DFT results

[DSH] LiNbO3-type zinc tin trioxide, +2.4% [11̄00] uniaxial strain: calculated E_gap = 3.95 eV [lab value: unstrained ZnSnO3 (R3c): band gap 3.4 eV]
[optPBE-vdW] RbPdF₆ in #166: formation enthalpy = -1.77 eV per atom
[PBEsol+D3(BJ)] elemental selenium (Se) in #166, P = 2 GPa: volume = 21.5 Å^3/atom [lab value: Se (P21/c) at ambient pressure: volume 29.81 Å³/atom (299 K, diffraction)]
[LDA] Mg₄IrPdIn₂ in #187: N(E) within ~0.2 eV of EF = 0.491 states/eV per atom
[rSCAN] Ca₂AuO₂Cl in #166, (0001)-plane biaxial strain: +2%, cell clamped out of plane: electron band mass = 0.61 mₑ
[r2SCAN] Ti2W2Co2NiPt in Cmmm, +0.5% biaxial strain in the (001) plane: N(E) within ~0.2 eV of EF = 0.887 states/eV per atom, ΔE vs. the undeformed cell = 0.530 meV/atom, average in-plane stress (tensile positive) = 1.314 GPa
[r2SCAN-L] lanthanum diphosphide (LaP₂) in #225: volume = 26.6 Å^3/atom [lab value: LaP2 (Cc): volume 22.77 Å³/atom (diffraction)]
[LDA] MnFeZrGe2 in I-4m2, at 3 GPa: N(E) within ~0.2 eV of EF = 0.697 states/eV per atom, spin polarization around the Fermi energy = -33.73 %, largest atomic spin magnetic moment = 2.126 μ_B
[PBEsol] CrBiSe2 in R-3m: bulk modulus B = 66 GPa
[DD-r2SCANH] caesium bromide (CsBr) in #221, fixed TlBr cell: calculated E_gap = 6.94 eV [lab value: unstrained CsBr (CsCl type, Pm-3m): band gap 7.3 eV (mostly low-temperature values)]
[rev-vdW-DF2] ZrPt₂S₆ in #12, -0.5% [010] uniaxial strain: calculated E_gap = 0.73 eV
[r2SCAN+SOC] HfCuGa in #189: calculated E_gap = 0.00 eV
[BLYP] Ba₃Fe₂PbO₉ in #164 (remark: not the ground state; doubtful: it includes the strain energy of another functional's geometry): formation enthalpy = -1.92 eV per atom
[r2SCAN] Sc4N2Te3 in Pnma, +3% uniaxial strain along [100]: volume = 23.0 Å^3/atom
[PET-MAD-S 1.6 (machine-learned potential)] TiIrRhAl in #119 (remark: without LO-TO splitting): highest optical phonon frequency at Γ = 324 cm-1
[PBEsol] Ba₄As₂O in #107: volume = 31.8 Å^3/atom